{"compound": "ordered Sn0.5Si0.5C", "space_group": "P3m1, trigonal", "system": "-1.5% uniaxial strain along [1-100]", "method": "GGA-PBEsol", "lattice constant a [Å]": 3.287, "c [Å]": 16.44, "density [g/cm^3]": 5.481, "mean nearest-neighbour (NN) spacing [Å]": 1.958, "shortest bond length from Sn to its first coordination sphere [Å]": 2.088, "first-shell Sn bond distance (max.) [Å]": 2.197}
{"compound": "SnZnSi2O6", "space_group": "C2/c, monoclinic", "system": "+1.5% biaxial strain in the (100) plane", "method": "GGA-PBEsol", "atomic volume [Å3/atom]": 13.7}
{"compound": "PbCdBr4", "system": "ultrathin sheet, +0.5% biaxial strain in its plane", "method": "HSE", "computed direct band gap [eV]": 4.579}
{"compound": "CsPbIClBr", "space_group": "Pmmm, orthorhombic", "method": "LDA", "computed direct band gap [eV]": 1.015}
{"compound": "ordered Hf0.5Zr0.5VSiGe", "space_group": "Pmm2, orthorhombic", "method": "GGA-PBEsol", "DOS within ~0.4 eV of EF [states/eV per atom]": 0.797}
{"compound": "CrB-type HfAl", "system": "at 5 GPa", "method": "r²SCAN", "first-shell Hf bond distance (max.) [Å]": 3.237, "ΔV/V0 [%]": -3.646}
{"compound": "ScSi2NbO8", "space_group": "I-4m2, tetragonal", "method": "r²SCAN", "density [g/cm^3]": 4.280, "mean nearest-neighbour (NN) spacing [Å]": 1.698, "lattice constant a [Å]": 6.496, "c [Å]": 5.921, "⟨dNN⟩ (Sc site, 8-fold coordination) [Å]": 2.198}
{"compound": "Ti3Ni3Ga2B", "space_group": "Amm2, orthorhombic", "method": "GGA-PBEsol", "atomic volume [Å3/atom]": 12.6}
{"compound": "GaAl2P3", "space_group": "P3m1, trigonal", "method": "MACE-MPA-0+D3(BJ) (machine-learned potential)", "atomic volume [Å3/atom]": 20.2}
{"compound": "Pd2Ni2SiGe3", "space_group": "Pm", "method": "SevenNet-0 (machine-learned potential)", "atomic volume [Å3/atom]": 14.7}
{"compound": "BC2N", "space_group": "P222_1, orthorhombic", "method": "GW (G₀W₀@PBE)", "computed band gap [eV]": 3.54, "measured": "BC2N (phase not stated): band gap = 2.0 eV"}
{"compound": "Hf3Nb5N8", "space_group": "Fmm2, orthorhombic", "system": "-3% biaxial strain in the (001) plane", "method": "GGA-PBEsol", "atomic volume [Å3/atom]": 10.3}
{"compound": "titanite-type MnSi2O5", "system": "no spin", "method": "GGA-PBEsol", "lattice constant a [Å]": 6.954, "lattice parameter b [Å]": 7.754, "c [Å]": 6.635, "density [g/cm^3]": 4.157, "mean nearest-neighbour (NN) spacing [Å]": 1.684, "measured": "MnSi2O5 (C2/c): a = 6.332, b = 8.161, c = 6.583 Å (single crystal, 293 K, single-crystal X-ray diffraction, on the paper's own axes)"}
{"compound": "CuAlTe2", "space_group": "I-42d, tetragonal", "system": "-2.4% uniaxial strain along [110]", "method": "SevenNet-l3i5 (machine-learned potential)", "strain energy per atom [meV/atom]": 3.079, "uniaxial stress (+ tensile, − compressive) [GPa]": -1.476}
{"compound": "PtPdAu2", "space_group": "P2/m", "system": "+1.5% uniaxial strain along [100]", "method": "LDA", "remark": "doubtful: the average over energy may be far from the value at the Fermi level itself, and can even change the other way", "DOS within ~0.4 eV of EF [states/eV per atom]": 0.635}
{"compound": "KTaO3", "space_group": "Pm-3m", "system": "-3.6% biaxial strain in the (001) plane, other dimensions held", "method": "GW (G₀W₀@LDA)", "computed band gap [eV]": 3.79, "measured": "KTaO3 (Pm-3m): band gap = 3.6 eV (n-type)"}
{"compound": "MoGeSi", "space_group": "I4mm", "method": "PET-OMat-S (machine-learned potential)", "atomic volume [Å3/atom]": 14.4}
{"compound": "PbSiGe2", "space_group": "P-4m2, tetragonal", "method": "rVV10", "computed band gap [eV]": 0.00}
{"compound": "Mg3Zn5Te8", "space_group": "Pm", "method": "GGA-PBE", "atomic volume [Å3/atom]": 32.9}
{"compound": "Au4PbBi", "space_group": "F-43m", "method": "GGA-PBEsol", "DOS within ~0.2 eV of EF [states/eV per atom]": 0.367}
{"compound": "CuFeSe2", "space_group": "R-3m, rhombohedral", "system": "started as C2/m", "method": "PW91", "total magnetic moment per atom [Bohr magnetons per atom]": 0.64}
{"compound": "Nb5P6", "space_group": "P6_3/mcm, hexagonal", "method": "PET-OMat-S (machine-learned potential)", "Hill-averaged shear modulus GH [GPa]": 54.35, "Young's modulus E in the Hill approximation [GPa]": 140.9, "elastic tensor component C11 [GPa]": 172.4, "elastic tensor component C12 [GPa]": 79.32, "elastic tensor component C13 [GPa]": 92.12, "elastic tensor component C33 [GPa]": 168.2}
{"compound": "wurtzite BN", "system": "-3% biaxial strain in the (10-10) plane", "method": "HSE06@PBE", "computed band gap [eV]": 6.42, "measured": "unstrained BN (hexagonal, P63/mmc): band gap = 6.4 eV (approximate)"}
{"compound": "β-PbF2", "method": "GGA-PBEsol", "atomic volume [Å3/atom]": 16.7, "measured": "volume = 17.38 Å³/atom (diffraction)"}
{"compound": "KYSn2O6", "space_group": "Amm2", "method": "r²SCAN", "me* [m_e]": 0.25}
{"compound": "sphalerite ZnTe", "method": "GW (G₀W₀@PBE)", "computed band gap [eV]": 1.95, "measured": "band gap = 2.25 eV (cubic, 300 K)"}
{"compound": "ordered InTe0.5S0.5", "space_group": "Fmmm, orthorhombic", "system": "+1% biaxial strain in the (100) plane", "method": "r²SCAN", "strain energy per atom [meV/atom]": 0.768, "average in-plane stress (tensile positive) [GPa]": 0.436}
{"compound": "Sc3InAl2N6", "space_group": "P4mm, tetragonal", "system": "+1.6% biaxial strain in the (001) plane, other dimensions held", "method": "PET-MAD-S 1.6 (machine-learned potential)", "remark": "without LO-TO splitting", "top zone-centre optical mode [cm⁻¹]": 810}
{"compound": "HfTlAlAs2", "space_group": "P-4m2, tetragonal", "method": "PET-OMAD-S (machine-learned potential)", "atomic volume [Å3/atom]": 25.9}
{"compound": "Pt5Se4", "space_group": "P2_1/c, monoclinic", "system": "-3% biaxial strain in the (001) plane", "method": "r²SCAN", "atomic volume [Å3/atom]": 18.2, "measured": "unstrained Pt5Se4 (P21/c): volume = 18.35 Å³/atom (diffraction)"}
{"compound": "Ge3Sn", "space_group": "Cm", "method": "GGA-PBE", "formation energy from the elements [eV per atom]": 0.06}
{"compound": "PbHgSSe", "space_group": "R3m, rhombohedral", "system": "at 3 GPa", "method": "rev-vdW-DF2", "lattice constant a [Å]": 4.153, "c [Å]": 24.06, "density [g/cm^3]": 7.191, "mean nearest-neighbour (NN) spacing [Å]": 2.646, "shortest bond length from Hg to its first coordination sphere [Å]": 2.511, "first-shell Hg bond distance (max.) [Å]": 2.723}